DFT results

| Compound | Symmetry | Case | Functional | Remark | Result | experiment |
|---|---|---|---|---|---|---|
| FeNi2 | No. 139 | - | MEAM (force field) | - | atomic volume 11 Å³/atom | - |
| Li2CdSnPb2 | No. 160 | - | DFT-PBEsol | - | ρ 7.784 g/cm3; ⟨d_NN⟩ 2.890 Å; a-axis lattice constant 4.736 Å; average Pb-site bond length (8 nearest neighbors) 3.184 Å | - |
| monoclinic zirconium(IV) oxide | - | uniaxial [001] strain of +2% | DFT-PBEsol | doubtful | harmonic mean of the directional hole effective masses 2.671 mₑ | - |
| Al3As2Sb | No. 156 | - | DFT (r2SCAN) | without LO-TO splitting | maximum zone-center phonon frequency (no LO-TO splitting) 375 cm^-1 | - |
| CuAlO2 | R3m | - | DFT (r2SCAN) | doubtful: it includes the strain energy of another functional's geometry | ΔH_f -1.8 eV/atom | - |
| L12 LaPb3 | Pm-3m | - | DFT-PBE | - | free-carrier plasma energy averaged over all directions 6.340 eV; ρ_0λ averaged over transport directions 10.59 10⁻¹⁶ Ω m² | - |
| Mn3ZnC | No. 221 | - | PW91 | - | magnetization M 1.1 μB/atom | saturation moment per atom 0.948 μB (perovskite, printed per Mn atom) |
| ordered NiGe0.25Si0.75 | No. 4 | pressurized to 4 GPa | DFT-PBEsol | - | atomic volume 12 Å³/atom | - |
| PtIrNi2Si4 | Pm | - | DFT-PBEsol | - | average Ir-site bond length (10 nearest neighbors) 2.590 Å | - |
| marcasite-type iron diselenide | No. 58 | +2% (010) biaxial strain, out-of-plane dimension fixed | WC | - | energy difference ΔE with respect to the unstrained lattice 13.37 meV atom⁻¹; average in-plane stress (tensile positive) 6.250 GPa | - |
| mixed-valence perovskite CsAuI3 | - | - | rSCAN | - | theoretical E_g (direct) 0.776 eV | band gap 1.06 eV (powder, optical absorption edge) |
| Hg2MgSTe2 | No. 44 | - | DFT-PBEsol | doubtful | G_Hill 13.16 GPa; Hill Young's modulus E_H 35.93 GPa; Poisson's ratio (Hill) 0.365; longitudinal sound velocity v_l (polycrystalline) 3.091 km/s; transverse sound velocity v_t of the polycrystalline aggregate 1.426 km/s; θ_D from elastic constants 153.1 K | - |